Computed values

Calculations on NbTe$_{2}$ (niobium(IV) telluride) (C2/m) with r2SCAN yield an enthalpy of formation of -0.5 eV atom⁻¹. With r2SCAN, we obtain for Dy2Mn2BeB7 (Pmc21) a cell volume per atom of 10 Å³/atom. With the Boltzmann equation for a metal (r²SCAN, scaled by Ziman's formula, with PBEsol's spin-orbit correction), we obtain for Lu$_{3}$SiSe$_{2}$ (Immm) (spin-orbit: if heavy) a r2SCAN Ziman electron-phonon resistivity at 77 K, SOC-corrected where applicable of 3.21 μΩ cm. With r²SCAN+U, we obtain for CuSiF6 (P-1) an enthalpy of formation of -2.8 eV atom⁻¹. Calculations on Ge$_{5}$P$_{12}$Se$_{5}$ (Pm) with r²SCAN+rVV10 yield an enthalpy of formation of -0.1 eV atom⁻¹. With r²SCAN+U with the gap of HSE06, with independent particles, we obtain for Ni5O8 (R-3m) (gap: HSE06, wavelength: 329, period: 90, width: 27, height: 135) a film refractive index at 329 nm of 3.35 and a k$_{film}$(329 nm) of 1.97. With r²SCAN+rVV10, we obtain for Be2GeSe4 (I-4) a density of 4.74 g/cm^3, an E$_{hull}$ (compound itself excluded from the hull) of 34 meV atom⁻¹ and a cohesive energy of the solid of 3.87 eV atom⁻¹. Calculations on CdSi$_{5}$As$_{2}$ (P$\bar{4}$m2) with r²SCAN+rVV10 yield a density of 3.83 g/cm^3 and a cohesive energy of the solid of 3.98 eV atom⁻¹. With HSE06+D3, we obtain for Na$_{4}$SrBi$_{2}$ (Fd$\bar{3}$m) a calculated direct band gap of 0.87 eV, a density of 4.88 g/cm^3 and an E$_{hull}$ (compound itself excluded from the hull) of 69 meV atom⁻¹. Calculations on B2 HfCo with PBEsol yield an enthalpy of formation of -0.4 eV atom⁻¹. Measurements on it find a formation enthalpy of -85.6 kJ/mol (298 K, direct synthesis calorimetry). Calculations on Sr$_{4}$Re$_{6}$O$_{19}$ (I23) with r2SCAN yield an α$_{V}$/3 at 300 K (r2SCAN, full QHA) of 4.9 ppm/K, a proportion of the positive part of the thermal expansion coefficient α at 300 K cancelled by phonons with Grüneisen parameter γ < 0, from the r2SCAN functional of 3 % and a r2SCAN estimate of the isochoric thermal pressure slope dP_th/dT at high T of 2.36 MPa/K. Calculations on Ba$_{4}$Mo$_{6}$O$_{19}$ (I23) with r2SCAN yield an α$_{V}$/3 at 300 K (r2SCAN, full QHA) of 5.9 ppm/K, a proportion of the positive part of the thermal expansion coefficient α at 300 K cancelled by phonons with Grüneisen parameter γ < 0, from the r2SCAN functional of 1 % and a r2SCAN estimate of the isochoric thermal pressure slope dP_th/dT at high T of 2.49 MPa/K. Calculations on Ba$_{3}$AlN$_{3}$ (P2$_{1}$/c) with r2SCAN yield an elastic shear modulus of 25 GPa and a Young's modulus of 66 GPa. With r²SCAN+U, we obtain for W5TeO18 (P-3) a cell volume per atom of 13 Å³/atom. With HSE06+D3, we obtain for Ca$_{2}$TeBrCl (R3m) a calculated direct band gap of 3.71 eV, a density of 3.65 g/cm^3 and an E$_{hull}$ (compound itself excluded from the hull) of 34 meV atom⁻¹. With r2SCAN, we obtain for CeHf$_{7}$O$_{16}$ (P1) a bulk modulus B of 199 GPa.